First-principles data

Calculations on rhombohedral VTiO3 (space group R3c, #161) with PBEsol+U yield a max. atomic spin moment ms of 2.382 μ_B.
With PET-MAD-S 1.6 (machine-learned potential), we obtain for tetragonal PbTi8 (space group I4/mmm, #139) a wavenumber of the lowest-lying optical phonon at the Brillouin zone centre (negative if imaginary) of 103.7 cm-1.
Calculations on K2TeO2F4 (space group I4/m) with RPA@r2SCAN yield a ΔEf of -2.19 eV per atom.
Calculations on tetragonal TaCrSr2O6 (space group P4/mbm, #127) with PET-OMat-S (machine-learned potential) (remark: not the ground state) yield a shear modulus (VRH average) of 95.56 GPa, a Young's modulus (Voigt–Reuss–Hill average) of 235.8 GPa, a highest Γ-point phonon frequency of the simulation cell of 858.2 cm-1, an energy per atom referenced to the I4/m atomic arrangement of 33.20 meV/atom, a ν_VRH of 0.234 and a longitudinal wave velocity of the polycrystalline aggregate of 6.467 km s⁻¹.
With r2SCAN+rVV10, we obtain for rhombohedral NiCrF6 (space group R-3, #148) ((0001)-plane biaxial strain: -2%) a max. atomic spin moment ms of 1.823 μ_B, an E_strained − E_unstrained of 2.075 meV/atom and an avg. in-plane stress (+ = tension) of -1.589 GPa.
Calculations on monoclinic C5H5NO3S (space group P21/c, #14) (under 3 GPa pressure) with r2SCAN+D3(BJ) yield a calculated bandgap of 3.13 eV.
Experimentally, C12H11Cl3CoN6 (P-1) at ambient pressure has a volume of 11.87 Å³/atom (100 K, diffraction). With r2SCAN+D3(BJ), we obtain for triclinic C12H11Cl3CoN6 (space group P-1, #2) (under 1 GPa pressure) an average volume per atom of 11.0 Å³ per atom.
With DFT-HSE06, we obtain for hexagonal AuK2 (space group P6/mmm, #191) a wavenumber of the lowest-lying optical phonon at the Brillouin zone centre (negative if imaginary) of -55.81 cm-1.
Calculations on Co3SiGe2 (space group P-3m1) with DFT-PBEsol yield a lattice parameter along the a axis of 4.003 angstrom, a lattice parameter c of 4.961 angstrom, a ρ of 8.445 g/cm^3 and a ⟨dNN⟩ of 2.429 angstrom.
Calculations on SrTaO3 (space group I4/mcm) with DFT-r2SCAN yield an average volume per atom of 13.1 Å³ per atom.
As measured, Pt3V (I4/mmm) has a saturation moment per atom of 0.025 μB (4.2 K, high-field magnetization to 150 kOe). With TM, we obtain for D022 Pt3V (alternating spin-up and spin-down (110) planes) a net spin moment of 0.00 μB per atom.
Calculations on triclinic GaAl2Zn3Au3Ti3 (space group P-1, #2) (P-1-type order, 44% pairs of dissimilar atoms) with r2SCAN+SOC yield a density of states within about 0.4 eV of the Fermi energy of 0.548 states/eV per atom.
With DFT-r2SCAN, we obtain for MgHg2S3 (space group Cc) an average distance from the S site to its 4 nearest neighbors of 2.529 angstrom.
With DFT-r2SCAN, we obtain for tetragonal In3Ni2Co2Hf (space group P-4m2, #115) a ρ of 10.23 g/cm^3, a ⟨dNN⟩ of 2.698 angstrom, a lattice parameter along the a axis of 4.424 angstrom, a lattice parameter c of 6.287 angstrom and an average distance from the In site to its first coordination shell of 2.803 angstrom.
Calculations on CdSbSe2I (space group C2/m) with DFT-HSE06 yield a calculated bandgap of 1.75 eV.
Calculations on orthorhombic ordered AgSn0.5Si0.5Te2 (space group Fmm2, #42) with DFT-PBEsol yield a density of states within about 0.4 eV of the Fermi energy of 0.112 states/eV per atom.
Calculations on monoclinic HgIrS4 (space group P2/m, #10) with DFT-PBEsol yield a density of states within about 0.2 eV of the Fermi energy of 0.451 states/eV per atom, a shear modulus (VRH average) of 31.11 GPa, a Young's modulus (Voigt–Reuss–Hill average) of 79.65 GPa, a ν_VRH of 0.280, a longitudinal wave velocity of the polycrystalline aggregate of 3.656 km s⁻¹ and a transverse elastic wave velocity in the polycrystal of 2.020 km s⁻¹.
Calculations on tetragonal CuAg2NTe4 (space group I-4, #82) with EV93 yield a density of states within about 0.2 eV of the Fermi energy of 0.341 states/eV per atom.
Calculations on orthorhombic SnAl5Pd3Ru3 (space group Cmm2, #35) (same cell size and shape as Ru3Pd3Al5Ga) with LAK yield a density of states within about 0.4 eV of the Fermi energy of 0.200 states/eV per atom.
Calculations on Ag3SnF7 (space group R3m) with DFT-r2SCAN yield a ΔEf of -1.88 eV per atom.
Experimentally, FeLaO3 (Pnma) has a saturation moment per atom of 0.0088 μB (orthorhombic perovskite, single crystal, in a saturating field, weak ferromagnetic moment of canted antiferromagnet, bulk). With DFT-r2SCAN, we obtain for orthorhombic FeLaO3 (space group Pnma, #62) a net spin moment of 0.83 μB per atom.
Calculations on orthorhombic ZrAu3NaSe2S2 (space group Cmm2, #35) with r2SCAN+SOC yield a conduction-band effective mass of 0.12 m_e.
With EV93, we obtain for rhombohedral Cd6S5Te (space group R3, #146) a conduction-band effective mass of 0.17 m_e.
With r2SCAN+D3(BJ), we obtain for Sn3Pt2S10 (space group P-3m1) a hole effective mass (harmonic mean over directions) of 1.081 m_e.